ordered MgInI1.5Br0.5Cl in Fmmm by BEEF-vdW -> heat of formation -1.23 eV/atom
ordered In0.25Al0.75P in Pmm2 by DFT (r2SCAN) (remark: without LO-TO splitting) -> top zone-centre optical mode 443 1/cm
Ga1 Li1 S1 Se1 in I2_12_12_1, (001) plane strained biaxially by -1.5% by GW (G0W0@HSE06) -> calculated minimum vertical band gap 4.522 eV
Mg1 Pb4 S5 in Immm by PET-OMAD-S (machine-learned potential) -> lowest Γ-point phonon frequency excluding acoustic modes (imaginary reported as negative) -96.74 1/cm
K1 N2 P1 in Fd-3m by rVV10 -> lowest Γ-point phonon frequency excluding acoustic modes (imaginary reported as negative) -253.0 1/cm
zinc blende HgTe by DFT (LDA) -> volume per atom 33.6 Å³/atom [measured: volume = 33.70 Å³/atom (diffraction)]
V4LiCuC2 in P-6m2 by DFT-PBEsol -> volume per atom 11.9 Å³/atom
LiRhSe2 in R-3m by rSCAN -> calculated minimum vertical band gap 1.032 eV
Br6 Li1 Rb2 Rh1 in P-3m1 by hybrid DFT (HSE06) -> calculated bandgap energy 2.79 eV
Sc5GaN6 in Cm by DFT (r2SCAN) -> average distance from Ga to its 4 nearest neighbors 2.002 Å, average distance from Sc to its 4 nearest neighbors 2.101 Å
ordered Cd0.25Hg0.25Zn0.5Te in Cm by DFT (r2SCAN) -> heat of formation -0.45 eV/atom
Na2AgAuF8 in Fmmm by MS0 -> ΔE_mix vs. I4/mcm NaAgF4 and I4/mcm NaAuF4 0.775 meV/atom
In3Ga2B2Bi7 in R3m by DFT-PBEsol (remark: without LO-TO splitting) -> top zone-centre optical mode 451 1/cm
In3AlP2As2 in P3m1, -3% uniaxial strain along [1-100] by hybrid DFT (HSE06) -> calculated bandgap energy 0.99 eV
Al3 Cu1 Lu2 in Cm by DFT-PBEsol -> longitudinal sound velocity v_l (polycrystalline) 4.670 km s⁻¹, aggregate shear-wave velocity V_S 2.705 km s⁻¹, θ_D from elastic constants 336.8 K
Au1 K1 O2 in C2/m by hybrid DFT (HSE06) -> energy at which optical absorption first reaches 10 per micrometre 4.438 eV, R at 589 nm 10.95 %, real part of the complex refractive index at 589 nm 1.989, extinction coefficient k at 589 nm 0.000, extinction coefficient k at 193 nm 0.753